Computed values

r2SCAN run on Sc3S4 in I4/mmm, no. 139 finished: atomic volume = 19.7 Å³/atom
r²SCAN+rVV10 run on GdInSe2 in R-3m, no. 166 finished: atomic volume = 28.5 Å³/atom
r2SCAN run on K2Hf(PO4)2 in P-3, no. 147 finished: atomic volume = 16.0 Å³/atom
r2SCAN run on La3CuGa in P2_1/m, no. 11 finished: atomic volume = 28.2 Å³/atom
r2SCAN run on LuYN2 in R-3m, no. 166 finished: atomic volume = 14.0 Å³/atom
r²SCAN+rVV10 run on La3IrBr3 in I4_132, no. 214 finished: atomic volume = 31.8 Å³/atom; vs lab value: volume 32.22 Å³/atom (293 K, diffraction)
r²SCAN+rVV10 run on Cu2P8Se3Br2 in Pbcm, no. 57 finished: atomic volume = 24.1 Å³/atom; vs lab value: volume 24.20 Å³/atom (diffraction)
r2SCAN run on Lu2Ti2O5Se2 in I4/mmm, no. 139 finished: atomic volume = 15.4 Å³/atom
r2SCAN run on Ca2Zn3 in Cmcm, no. 63 finished: atomic volume = 23.4 Å³/atom
r2SCAN run on ZrTaMn2Ir2Al2 in P-4m2, no. 115 finished: atomic volume = 15.5 Å³/atom
r²SCAN+rVV10 run on C10H18Cl2N2O4Zn in C2/c, no. 15 finished: atomic volume = 9.3 Å³/atom
r2SCAN run on Ag2MgTiS4 in I-4, no. 82 finished: atomic volume = 22.7 Å³/atom
r2SCAN run on CrFeSb4 in P2/m, no. 10 finished: atomic volume = 22.0 Å³/atom
r2SCAN run on Ca4Au5Si3 in Cm, no. 8 finished: atomic volume = 20.6 Å³/atom
r²SCAN+rVV10 run on C9H14ClNO4S2 in P-1, no. 2 finished: atomic volume = 9.6 Å³/atom
r2SCAN run on La2MnSi in Amm2, no. 38 finished: atomic volume = 27.5 Å³/atom
r2SCAN run on V13Pd3 in Amm2, no. 38 finished: atomic volume = 13.6 Å³/atom
r²SCAN+rVV10 run on PaInBi2 in P4/mmm finished: atomic volume = 27.1 Å³/atom
r²SCAN+U run on Na2Li2NpO4 in C2/m, no. 12 finished: atomic volume = 13.3 Å³/atom
r2SCAN run on Zr4TiIn3 in I4/mmm, no. 139 finished: atomic volume = 21.6 Å³/atom
r²SCAN+rVV10 run on CaAu2Cl8 in C2/c, no. 15 finished: atomic volume = 27.0 Å³/atom
r2SCAN run on Y2Ir3Al9 in C2/c finished: atomic volume = 16.6 Å³/atom
r²SCAN+rVV10 run on LaIn3Bi2 in C2/c, no. 15 finished: atomic volume = 29.0 Å³/atom
r²SCAN+U run on Sr4CrRuO8 in Cmmm finished: atomic volume = 13.4 Å³/atom
r²SCAN+rVV10 run on Fr2KAs in P6_3/mmc, no. 194 finished: atomic volume = 45.3 Å³/atom
r2SCAN run on CrRh2Cu in Pmmm, no. 47 finished: atomic volume = 13.1 Å³/atom
r²SCAN+rVV10 run on C15H12CdN4O4 in P-1, no. 2 finished: atomic volume = 9.9 Å³/atom
r2SCAN run on Nb5Mo4Al in P4/mmm finished: atomic volume = 16.7 Å³/atom
r²SCAN+U+rVV10 run on Cs2NaCrCl6 in Fm-3m, no. 225 finished: atomic volume = 26.6 Å³/atom
r2SCAN run on NbSnBi in Fddd, no. 70 finished: atomic volume = 23.4 Å³/atom
r2SCAN run on Hf2Co3Si5 in Cmc21 finished: atomic volume = 13.3 Å³/atom
r²SCAN+U run on KLiNp2Cl8 in P-1 finished: atomic volume = 30.4 Å³/atom